{"compound": "hexagonal Ba3Fe2MnO9", "space_group": "No. 186", "method": "DFT-r2SCAN", "mean atomic volume [Å³/atom]": 12.6}
{"compound": "hexagonal B4Co9Ni2U3", "space_group": "No. 191", "method": "DFT-r2SCAN", "mean atomic volume [Å³/atom]": 11.5}
{"compound": "cubic ordered Zr0.5Ti0.5F3", "space_group": "No. 225", "experiment": "volume = 17.29 Å³/atom (diffraction)", "method": "r²SCAN+U", "mean atomic volume [Å³/atom]": 17.6}
{"compound": "orthorhombic Co3GeSi2", "space_group": "No. 62", "method": "DFT-r2SCAN", "mean atomic volume [Å³/atom]": 12.0}
{"compound": "orthorhombic AgMnS4Sn", "space_group": "No. 74", "method": "DFT-r2SCAN", "mean atomic volume [Å³/atom]": 21.0}
{"compound": "tetragonal BiCePd6", "space_group": "No. 123", "method": "DFT-r2SCAN", "mean atomic volume [Å³/atom]": 17.4}
{"compound": "monoclinic AlKSSe", "space_group": "No. 9", "method": "DFT-PBE", "mean atomic volume [Å³/atom]": 27.8}
{"compound": "rhombohedral ErO8RbS2", "space_group": "No. 155", "method": "DFT-r2SCAN", "mean atomic volume [Å³/atom]": 15.4}
{"compound": "monoclinic Ca2MgO6W", "space_group": "No. 14", "experiment": "volume = 11.60 Å³/atom (293 K, diffraction)", "method": "DFT-PBE", "mean atomic volume [Å³/atom]": 11.9}
{"compound": "orthorhombic B4NpRe", "space_group": "No. 55", "method": "DFT-r2SCAN", "mean atomic volume [Å³/atom]": 10.4}
{"compound": "orthorhombic BiFeO3", "space_group": "No. 46", "experiment": "BiFeO3 (R3c): volume = 12.47 Å³/atom (295 K, diffraction)", "method": "r²SCAN+U", "mean atomic volume [Å³/atom]": 12.6}
{"compound": "hexagonal As2LuMgNi2", "space_group": "No. 194", "method": "DFT-r2SCAN", "mean atomic volume [Å³/atom]": 16.2}